Calculated properties

FeO (Cmcm)
functional: PBEsol
volume: 10.8 Å^3/atom
experiment: FeO (R-3m): volume 10.05 Å³/atom (10 K, diffraction)

Hf2Ti2CN (Pm)
functional: PET-OMat-S (machine-learned potential)
polycrystalline shear modulus in the Voigt-Reuss-Hill approximation: 112.8 GPa
polycrystalline Young's modulus (Hill): 279.0 GPa
Poisson's ratio ν_H in the Hill approximation: 0.236
isotropic aggregate V_P: 5.958 km s⁻¹
speed of sound (shear waves, polycrystal): 3.501 km s⁻¹
θ_D^el: 475.0 K

AlB₃N₄ (P-43m)
functional: r²SCAN
lowest zone-centre optic mode frequency (negative when imaginary): 473.0 cm-1
lattice thermal conductivity at room temperature, averaged over x, y and z: 132.6 W/(m K)
average lattice thermal conductivity of the isotopically pure crystal at room temperature: 140.3 W/(m K)

O₂Te (Fdd2), +3% shear strain between [100] and [010]
functional: HSE06
calculated smallest direct gap: 5.194 eV
E(ε) − E(0): 5.004 meV atom⁻¹
shear component of the stress tensor: 3.281 GPa
experiment: unstrained O2Te (alpha-O2Te (paratellurite), P41212): smallest direct gap 3.79 eV (powder, diffuse reflectance spectroscopy)

CdMg₂O₃ (P-3m1), +1.6% biaxial strain in the (10-10) plane
functional: PET-MAD-S 1.6 (machine-learned potential)
lattice thermal conductivity at room temperature, averaged over x, y and z: 7.639 W/(m K)
lattice contribution to the thermal conductivity normal to the c axis at room temperature: 8.381 W/(m K)
κ_L,c(300 K): 6.155 W/(m K)
average lattice thermal conductivity of the isotopically pure crystal at room temperature: 7.815 W/(m K)

InAl2 (I4/mmm)
functional: PET-OMat-S (machine-learned potential)
formation enthalpy: 0.13 eV per atom

Cd₂OTe (P-4m2)
functional: TASK
density of states within about 0.4 eV of the Fermi energy: 0.170 states/eV per atom

AgCu₄Li₅ (Cmmm)
functional: LDA
density of states within about 0.2 eV of the Fermi energy: 0.324 states/eV per atom

C₆NbTi₅ (P-3m1)
functional: PET-MAD-S 1.6 (machine-learned potential)
incompressibility: 246 GPa

ordered ZrTe₀.₅Se₀.₅ (Imma)
functional: LDA
density of states within about 0.4 eV of the Fermi energy: 0.669 states/eV per atom

AgCuGeTe₄Zn (I-4), -1.5% biaxial strain in the (001) plane
functional: MACE-MPA-0 (machine-learned potential)
volume: 29.7 Å^3/atom

ordered Ba₀.₅Ca₀.₅AuAg (P-3m1), at 4 GPa
functional: SevenNet-l3i5 (machine-learned potential)
lowest zone-centre optic mode frequency (negative when imaginary): 47.11 cm-1

NaKPdC2 (P3m1)
functional: PBEsol
remark: doubtful
ε(0): 12.6

ordered Ba₂Si₀.₅Ge₀.₅S₂Se₂ (Pm), -1.5% uniaxial strain along [010]
functional: r²SCAN
lowest zone-centre optic mode frequency (negative when imaginary): 49.67 cm-1
mean high-frequency relative permittivity: 4.842
static refractive index n(0) averaged over directions: 2.200

Hf3Si2 (P4/mbm), -3% biaxial strain in the (110) plane
functional: HSE06
calculated energy band gap: 0.00 eV

C₂SiTi (P-4m2), +2% uniaxial strain along [001], other dimensions held
functional: MACE-MPA-0 (machine-learned potential)
remark: without LO-TO splitting
highest phonon wavenumber at q = 0 (without LO–TO splitting): 631 cm-1

ordered Mg₀.₂₅Cd₀.₂₅Zn₀.₅S (Cm)
functional: HSEsol
isotropic aggregate V_P: 5.243 km s⁻¹
speed of sound (shear waves, polycrystal): 2.593 km s⁻¹
θ_D^el: 312.8 K

Mg₂O₄Si (P-3m1), +3.6% uniaxial strain along [11-20], other dimensions held
functional: r2SCANh
calculated smallest direct gap: 6.262 eV
experiment: unstrained Mg2O4Si (forsterite, Pnma): band gap 8.8 eV

O₂Se (Pmc2₁)
functional: HSE06+D3
calculated smallest direct gap: 5.545 eV

Au₂S (Pn-3m), at 2 GPa
functional: PBEsol
Poisson's ratio ν_H in the Hill approximation: 0.493
isotropic aggregate V_P: 3.051 km s⁻¹
speed of sound (shear waves, polycrystal): 0.362 km s⁻¹
θ_D^el: 43.09 K

InAl4SbAs4 (Imm2), +1.5% biaxial strain in the (001) plane, other dimensions held
functional: HSE06
calculated energy band gap: 1.55 eV

Y6C3SeS2 (C2/m)
functional: SevenNet-l3i5 (machine-learned potential)
formation enthalpy: -1.26 eV per atom

L12 Rh₃V, +2.4% uniaxial strain along [001]
functional: PBEsol
density of states within about 0.2 eV of the Fermi energy: 0.608 states/eV per atom
average Fermi velocity: 4.765 10⁵ m/s
E(ε) − E(0): 7.797 meV atom⁻¹
uniaxial stress (+ tensile, − compressive): 8.011 GPa

marcasite-type FeSe₂, +3% biaxial strain in the (010) plane
functional: r²SCAN
E(ε) − E(0): 26.57 meV atom⁻¹
mean in-plane stress (negative in compression): 8.180 GPa